Calculated properties

When orthorhombic PtSi is calculated with PW91, the density of states within about 0.2 eV of the Fermi level is 0.232 states/eV per atom.
We ran PET-OMat-S (machine-learned potential) on the CeFe2Si2 (101) surface in No. 139 (3.6 Å thick layer) and found that its surface energy is 1.98 J/m².
When the (111) VZn$_{3}$ surface in No. 221 (8.7 Å film) is calculated with AM05, the work function is 3.71 eV.
We ran MACE-MPA-0 (machine-learned potential) on the (11$\bar{2}$0) Zr$_{2}$NC surface in No. 166 (8.2 Å film) and found that its surface energy is 2.87 J/m².
When AlGaAs2 in P4/mmm is calculated with PBE+D3(BJ), the density of states within about 0.2 eV of the Fermi level is 0.527 states/eV per atom.
When WMoO6 in Cmm2 is calculated with PBEsol (remark: doubtful), the static dielectric constant is 22.9.
We ran MS2 on neutral Va$_{\mathrm{Ta}}$ in TaWC in No. 156 (27-atom cell) and found that its density of states within about 0.4 eV of the Fermi level is 0.426 states/eV per atom.
We ran PBE+D3(BJ) on As$_{\mathrm{S}}$ (site 3 of 3) in ordered Zr$_{0.5}$Ti$_{0.5}$S$_{1.5}$Se$_{0.5}$ in No. 156 (1 in 12) and found that its lattice constant a is 3.537 Å, its lattice constant c is 11.35 Å, its mean distance from the doped site to its 3 nearest neighbours is 2.546 Å and its change in volume per atom is -0.542 %.
When an isolated sheet of rhombohedral CrCl$_{3}$ in No. 148 (1 layer) is calculated with rev-vdW-DF2 (remark: doubtful), the mean electron effective mass is 3.13 electron masses.
We ran PBE on B5N2P3 in Imm2 and found that its formation energy is -0.34 eV per atom.
When 3C-SiC is calculated with PBEsol, the lattice constant a is 4.359 Å, the density is 3.215 g/cm³, the mean distance to the nearest neighbour is 1.888 Å and the shortest distance between two atoms other than H is 1.888 Å. When it is measured, a = 4.35 Å (fcc) and the density is 3.16 g/cm³ (β).
When Mg substituting for Al in AlN in Fm-3m (1 in 27) is calculated with PBEsol, the substitution energy is 2.16 eV.
We ran MACE-MPA-0 (machine-learned potential) on a (110)-oriented surface of orthorhombic tridymite (SiO$_{2}$) in No. 20 (4.4 Å film) and found that its surface energy is 0.57 J/m². Experimentally, SiO2 (phase not stated) has a mean surface energy of 0.2577 J/m² (powder, filler surface in air, sum of dispersion and polar components, gravimetric wetting measurement).
We ran PBEsol on Cr$_{2}$GaC MAX phase and found that its lattice constant a is 2.831 Å, its lattice constant c is 12.38 Å, its density is 7.177 g/cm³, its mean distance to the nearest neighbour is 2.112 Å and its shortest distance between two atoms is 1.944 Å. Experimentally, it has a = 2.884, c = 12.605 Å (powder XRD) and a density of 6.81 g/cm³ (theoretical density from lattice parameters).
When Er$_{\mathrm{Y}}$ in YB$_{6}$ in No. 221 (25% Er) is calculated with LDA (remark: doubtful), the density of states within about 0.4 eV of the Fermi level is 0.373 states/eV per atom and the spin polarisation near the Fermi level is -69.07 %.
When ε-Fe2N-type W$_{2}$C is calculated with PBE, the density of states within about 0.4 eV of the Fermi level is 0.562 states/eV per atom.
When the (100) surface of Zn2CdS3 in Cmc21 (17.8 Å film) is calculated with HSE06@PBE, the electron affinity is 3.84 eV.
When La3BiAl4O12 in Im-3m is calculated with MACE-MPA-0 (machine-learned potential), the highest zone-centre vibration of the computed cell is 687.0 cm⁻¹.
When the (010) ordered Sc$_{0.5}$Al$_{0.5}$N surface in No. 8 (15.4 Å film) is calculated with PBEsol, the electron affinity is 2.10 eV.
We ran PBE+D3(BJ) on the (11$\bar{2}$0) In$_{2}$NP surface in No. 156 (7.6 Å film) and found that its ionization potential is 5.24 eV.
When the (001) surface of rock-salt PbSe in Fm-3m (9.2 Å film) is calculated with PBE, the surface energy is 0.24 J/m².
When the (001) FeSi-type RuSi surface in No. 198 (4.7 Å film) is calculated with AM05 (remark: doubtful: it includes the strain energy of another functional's geometry), the surface energy is 2.33 J/m².
We ran HSE06@PBE on the (100) Na$_{2}$TeO$_{3}$ surface in No. 28 (21.2 Å film) and found that its computed smallest direct gap is 4.455 eV.
We ran revPBE+D3 on the (010) ordered In$_{0.25}$Ga$_{0.25}$Al$_{0.5}$Sb surface in No. 8 (4.4 Å film) and found that its electron affinity is 3.38 eV.